First-principles data

vaterite-type TmBO<sub>3</sub> [C2/c, #15] was studied in HSE06 hybrid DFT (remark: 4f levels left out), where its calculated direct band gap equals 7.58 eV.
tetragonal Cd<sub>2</sub>PI [I-42d, #122] was studied in HSE06 hybrid DFT, where its calculated direct band gap equals 1.99 eV and its calculated E<sub>g</sub>^SOC equals 1.85 eV.
Within HSE06 hybrid DFT, orthorhombic LaMnO<sub>3</sub> is found to have a calculated direct band gap of 2.99 eV and a crystal density of 6.52 g cm⁻³. As measured, it has a density of 6600 kg/m³, or 6.6 g/cm³ (298 K, from lattice constants).
tetragonal ZrTiRu<sub>2</sub>Ir<sub>2</sub>Al<sub>2</sub> [P-4m2, #115] was studied in HSE06 hybrid DFT, where its calculated direct band gap equals 0.86 eV, its crystal density equals 11.13 g cm⁻³ and its decomposition energy (negative if stable) equals 12 meV atom⁻¹.
Within HSE06 hybrid DFT, monoclinic ZnBeS<sub>2</sub> [Cm, #8] is found to have a calculated direct band gap of 3.99 eV, a crystal density of 3.39 g cm⁻³ and a decomposition energy (negative if stable) of 38 meV atom⁻¹.
Within HSE06 hybrid DFT, monoclinic HfTiTa<sub>4</sub>O<sub>8</sub>N<sub>4</sub> [P2<sub>1</sub>, #4] is found to have a calculated direct band gap of 3.31 eV, a calculated E<sub>g</sub>^SOC of 3.21 eV, a crystal density of 9.88 g cm⁻³ and a decomposition energy (negative if stable) of 23 meV atom⁻¹.
Ag3AsS4 [I-42m] was studied in HSE06 hybrid DFT, where its calculated direct band gap equals 1.63 eV, its crystal density equals 4.73 g cm⁻³ and its decomposition energy (negative if stable) equals 11 meV atom⁻¹.
orthorhombic VCoSi [Pnma, #62] was studied in r2SCAN meta-GGA, where its calculated direct band gap equals 0.18 eV.
hexagonal Ba<sub>4</sub>SrLa<sub>3</sub>Zn<sub>3</sub>TaO<sub>15</sub> [P6<sub>3</sub>mc, #186] was studied in r2SCAN meta-GGA, where its calculated direct band gap equals 4.13 eV.
Within HSE06+D3, rhombohedral PbSb<sub>2</sub>Te<sub>4</sub> [R-3m, #166] is found to have a calculated direct band gap of 0.41 eV, a crystal density of 7.34 g cm⁻³ and a decomposition energy (negative if stable) of 9 meV atom⁻¹.
Within r2SCAN+rVV10, hexagonal BeWN<sub>2</sub> [P6<sub>3</sub>mc, #186] is found to have a calculated direct band gap of 1.47 eV.
Within HSE06 hybrid DFT, tetragonal Ge<sub>2</sub>SiO<sub>6</sub> [P4<sub>2</sub>/mnm, #136] is found to have a calculated direct band gap of 4.82 eV, a calculated E<sub>g</sub>^SOC of 4.82 eV, a crystal density of 5.68 g cm⁻³ and a decomposition energy (negative if stable) of 74 meV atom⁻¹.
Within HSE06 hybrid DFT, rhombohedral Ba<sub>3</sub>Ir<sub>2</sub>O<sub>9</sub> [R3m, #160] is found to have a calculated direct band gap of 2.19 eV.
tetragonal HfGeO<sub>4</sub> [I4<sub>1</sub>/amd, #141] was studied in HSE06 hybrid DFT, where its calculated direct band gap equals 6.26 eV.
rhombohedral Li<sub>2</sub>TaNbIr<sub>2</sub>Ga<sub>2</sub> [R3m, #160] was studied in HSE06 hybrid DFT, where its calculated direct band gap equals 1.38 eV and its calculated E<sub>g</sub>^SOC equals 1.19 eV.
Ta2V4O9 [P-3c1] was studied in r2SCANh, where its calculated direct band gap equals 2.02 eV, its calculated E<sub>g</sub>^SOC equals 1.81 eV, its crystal density equals 7.17 g cm⁻³ and its decomposition energy (negative if stable) equals 29 meV atom⁻¹.
Within HSE06 hybrid DFT, stannite Cu<sub>2</sub>BeSnS<sub>4</sub> is found to have a calculated direct band gap of 1.16 eV.
Within HSE06 hybrid DFT, orthorhombic Li<sub>2</sub>Ti<sub>3</sub>Fe<sub>2</sub>Co<sub>2</sub>Ge<sub>3</sub> [Imm2, #44] is found to have a calculated direct band gap of 1.47 eV.
Within HSE06 hybrid DFT, tetragonal Ga<sub>8</sub>Sn<sub>3</sub>Te<sub>17</sub> [P4, #75] is found to have a calculated direct band gap of 1.47 eV and a calculated E<sub>g</sub>^SOC of 1.29 eV.
scheelite-type AgReO<sub>4</sub> was studied in HSE06 hybrid DFT, where its calculated direct band gap equals 3.57 eV and its calculated E<sub>g</sub>^SOC equals 3.35 eV.
Within HSE06 hybrid DFT, tetragonal Cu<sub>2</sub>HgO<sub>2</sub> [P4<sub>1</sub>2<sub>1</sub>2, #92] is found to have a calculated direct band gap of 1.37 eV, a crystal density of 8.13 g cm⁻³ and a decomposition energy (negative if stable) of 177 meV atom⁻¹.
Within HSE06+D3, orthorhombic SnS [Pnma, #62] is found to have a calculated direct band gap of 1.17 eV, a crystal density of 5.47 g cm⁻³ and a decomposition energy (negative if stable) of 9 meV atom⁻¹. Experimentally, it has a smallest direct gap of 1.3 eV (orthorhombic, approximate) and a density of 5.08 g/cm³ (288 to 298 K).
Within HSE06 hybrid DFT, KH [Fm-3m] is found to have a calculated direct band gap of 4.50 eV.
ZnAlSbTe [P3m1] was studied in HSE06 hybrid DFT, where its calculated direct band gap equals 1.88 eV.
monoclinic Mo<sub>2</sub>SiSe<sub>2</sub>S<sub>4</sub> [P2<sub>1</sub>/c, #14] was studied in HSE06 hybrid DFT, where its calculated direct band gap equals 2.00 eV.
ZrTiO4 [P2/c] was studied in HSE06 hybrid DFT, where its calculated direct band gap equals 5.09 eV. Experiment gives ZrTiO4 (alloy, Pbcn) a band gap of 3.65 eV (diffuse reflectance at room temperature).
Within HSE06 hybrid DFT, hexagonal WO<sub>2</sub> [P6<sub>3</sub>/mmc, #194] is found to have a calculated direct band gap of 2.37 eV.
Within HSE06 hybrid DFT, Cu2BeSiS4 [I-42m] is found to have a calculated direct band gap of 2.84 eV.
orthorhombic NiGeS [Pbca, #61] was studied in HSE06 hybrid DFT, where its calculated direct band gap equals 0.49 eV.
Ti2Ta2O9 [Cmmm] was studied in HSE06 hybrid DFT, where its calculated direct band gap equals 3.72 eV, its crystal density equals 6.09 g cm⁻³ and its decomposition energy (negative if stable) equals 11 meV atom⁻¹.
Within HSE06 hybrid DFT, cubic Sr<sub>3</sub>PbTe<sub>4</sub> [Pm-3m, #221] is found to have a calculated direct band gap of 1.83 eV.
beta-Ga<sub>2</sub>O<sub>3</sub> was studied in HSE06 hybrid DFT, where its calculated direct band gap equals 4.20 eV. In the lab, it shows a smallest direct gap of 4.9 eV (β, ARPES).